Simulation summary

When SrW2O6 (space group C2/m) is calculated with r2SCANh, the average volume per atom is 13.9 A^3/atom.

We ran r2SCAN meta-GGA on orthorhombic HfFeAl (space group Amm2, no. 38) and found that its average volume per atom is 15.7 A^3/atom.

When cubic GdTl3 (space group Pm-3m, no. 221) is calculated with r2SCAN meta-GGA, the average volume per atom is 26.8 A^3/atom. When GdTl3 (Pm-3m) is measured, the volume is 25.79 Å³/atom (diffraction).

We ran HSE06+D3 on Bi4SiS7 (space group P-3m1) and found that its average volume per atom is 23.4 A^3/atom.

We ran r2SCAN meta-GGA on ZrTi2Ga4 (space group I4/mmm) and found that its average volume per atom is 16.5 A^3/atom.

When orthorhombic Li2AgPS4 (space group Pmn21, no. 31) is calculated with r2SCAN meta-GGA, the average volume per atom is 20.1 A^3/atom.

We ran r2SCAN meta-GGA on triclinic V13Re2 (space group P-1, no. 2) and found that its average volume per atom is 13.4 A^3/atom.

When tetragonal Ca3Zr2O7 (space group I4/mmm, no. 139) is calculated with r2SCAN meta-GGA, the average volume per atom is 14.1 A^3/atom.

We ran B3LYP on tetragonal Cd4BeTe5 (space group I-4, no. 82) and found that its average volume per atom is 33.8 A^3/atom.

When rhombohedral CuInF6 (space group R-3, no. 148) is calculated with r2SCAN+U, the average volume per atom is 12.4 A^3/atom.

We ran r2SCAN meta-GGA on rock-salt SrO (space group Fm-3m, no. 225) and found that its average volume per atom is 17.2 A^3/atom. Measurements on SrO (Fm-3m) find a volume of 17.18 Å³/atom (diffraction).

We ran HSE06 hybrid DFT on LiYSiO4 (space group P21/c) and found that its average volume per atom is 11.8 A^3/atom.